DFT results

1. Ag3Al2Cu3Ni2 [Pm]: DFT-LDA (remark: doubtful: it includes the strain energy of another functional's geometry) E_mix (ref. NiCu3Al and NiAg3Al, both R3m) 27.30 meV/atom
2. AgAl2Ti(110) surface [P4mm], 8.4 Å thin film: r2SCAN+SOC work function 4.10 eV
3. Cl4CrRb2 [I4/mmm]: r2SCAN meta-GGA V/N 28.8 A^3/atom [expt.: volume = 29.78 Å³/atom (diffraction)]
4. B5CMo10 [Cmme], intermediate defect pair: DFT (PBEsol) (remark: doubtful: the cell, or its vacuum, may be too small for this result) binding energy Eb of the defect pair (negative for attraction) 0.051 eV
5. InS, two-dimensional (2D) nanosheet: DFT-LDA IP 6.53 eV
6. Cu4PdPt5 [P2/m]: DFT (PBEsol) calculated energy gap 0.00 eV
7. Cd5S3Te2 [Imm2], (100) surface, 6.5 Å film: DFT (PBEsol) IP 5.63 eV
8. ScCr2Te4 [C2/m], (001) surface, 12.2 Å film: r2SCAN meta-GGA (remark: doubtful: it includes the strain energy of another functional's geometry) surface energy σ 0.84 J/m²
9. GeI6Mn2 [P-31m], V_Mn⁰, vs. pure elements, 27 atoms/cell: DFT-LDA (remark: not the ground state) ΔEf 1.32 eV
10. BiO3Sr [C2/c], Sn_Bi (site 2 of 2), site fraction 1/8: AM05 (remark: doubtful: it includes the strain energy of another functional's geometry) substitutional energy -1.46 eV
11. Mg3YCu3 [P63/m], (0001) surface, 6.5 Å film: HISS work function 3.64 eV
12. Al8NiZr2 [P4/mmm], V_Al⁰ (site 3 of 3), vs. pure elements, 44 atoms/cell: HSE06 hybrid DFT (remark: doubtful: it includes the strain energy of another functional's geometry) ΔEf 1.37 eV
13. CoCuTi2(110) surface [Fm-3m], 6.3 Å thin film: EAM (force field) surface energy σ 1.65 J/m²
14. RbNbAsO5Cl [P4/nmm], (100) surface, 6.7 Å film: r2SCAN+D3(BJ)-ATM IP 7.31 eV
15. Al3IrNb2, (10-10)-oriented film, ~9 Å thick, indexed on the ordered crystal's axes, outermost Al replaced by Cu: HISS calculated energy gap 0.00 eV
16. Al5CoFe4 [P4/mmm]: SOGGA N(E) within ~0.4 eV of EF 0.991 states/eV per atom, spin polarisation of the electronic states near the Fermi level -56.26 %, max. atomic spin moment ms 0.764 Bohr magnetons
17. RhAuGa3 [C2/m], (110) surface, 13.1 Å film: optB88-vdW work function 4.74 eV
18. CaMnF6 [C2/m], (100) surface, 7.8 Å film: optPBE-vdW IP 8.43 eV
19. Cu2O(100) surface [Cmcm], 7.4 Å thin film: HSE12s electron affinity (EA) 3.75 eV [expt.: Cu2O (cuprite, Pn-3m): electron affinity = 3.3 eV (approximate)]
20. MgZrRhIn [F-43m], (110) surface, 9.3 Å film: sX-LDA (remark: doubtful: it includes the strain energy of another functional's geometry) surface energy σ 1.50 J/m²
21. AgBO2 [C2/m]: ωB97X calculated max. energy gap near EF 8.341 eV, calculated energy separation between the highest filled and lowest empty states 8.341 eV
22. S5TeZn6 [R3], P_S (site 3 of 3), site fraction 1/20: DFT (PBEsol) substitutional energy 2.17 eV
23. cubic AsGa, Cl_As, site fraction 1/27: DFT (PBEsol) (remark: doubtful) substitutional energy 0.85 eV
24. MoCoP [Pnma], (100) surface, 5.7 Å film: DFT (PBEsol) work function 4.97 eV